First-principles data

| compound | space group | system | functional | remark | mean atomic volume [A^3/atom] | experiment |
|---|---|---|---|---|---|---|
| HgCu2GeSeTe3 | Cm, #8 | - | GGA-PBEsol | - | 26.7 | - |
| Al2PAs | P4/mmm | - | r2SCAN+D3(BJ) | - | 16.9 | - |
| Ni2MgO5 | Cmcm, #63 | spins ferromagnetic | r²SCAN | - | 12.7 | - |
| AgV7 | Im-3m, #229 | - | HSE | - | 13.4 | - |
| InBP2 | P3m1 | +1.5% biaxial strain in the (0001) plane | r²SCAN | - | 18.6 | - |
| Ta2Ca3NaO9 | P-3m1, #164 | - | r²SCAN | - | 13.1 | - |
| Pt2Mo | Immm, #71 | - | HSE12s | - | 14.8 | volume = 14.77 Å³/atom (diffraction) |
| ZnSiP2 | Pna21, #33 | +0.75% uniaxial strain along [100] | r²SCAN | - | 19.0 | - |
| HgPdZrMg | F-43m, #216 | - | WC | - | 18.6 | - |
| AgNi2S4 | P2/m, #10 | - | GGA-PBEsol | - | 16.5 | - |
| Rh4Y3CeP4 | C2, #5 | - | GGA-PBEsol | - | 18.2 | - |
| Cu2Au3 | R-3m, #166 | - | EAM (force field) | - | 15.2 | - |
| BiAuO2 | C2/m, #12 | - | GGA-PBEsol | - | 17.7 | - |
| B1 MgTe | - | +0.5% uniaxial strain along [001] | mBEEF | - | 26.0 | unstrained MgTe (P63mc): volume = 32.42 Å³/atom (diffraction) |
| ordered Hg0.5Zn0.5Se | Cm, #8 | - | GGA-PBEsol | - | 25.6 | - |
| Al4Ni2PtIr | I4mm, #107 | - | PET-OMat-S (machine-learned potential) | - | 13.3 | - |
| Ta5VCr2 | I4/mmm | +4.5% biaxial strain in the (110) plane | HSE | - | 16.7 | - |
| ordered Ga0.5Al0.5As0.75Sb0.25 | P3m1, #156 | - | AM05 | - | 24.3 | - |
| RuIrSr | Imma, #74 | - | GGA-PBEsol | - | 18.5 | - |
| PbMg4SiO8 | P3m1, #156 | - | GGA-PBEsol | - | 11.6 | - |
| Al5IrCoTa | Pmm2, #25 | - | GGA-PBEsol | - | 14.2 | - |
| ZrPdSn | Pnma | - | r²SCAN | doubtful: it relaxed to a cell whose proportions differ from the given one's by over 8% | 19.8 | ZrPdSn (F-43m): volume = 21.05 Å³/atom (diffraction) |
| AgCaGe | P63/mmc, #194 | - | DFT-LDA | - | 20.1 | - |
| YPdAu4 | F-43m | - | DFT-LDA | - | 18.2 | - |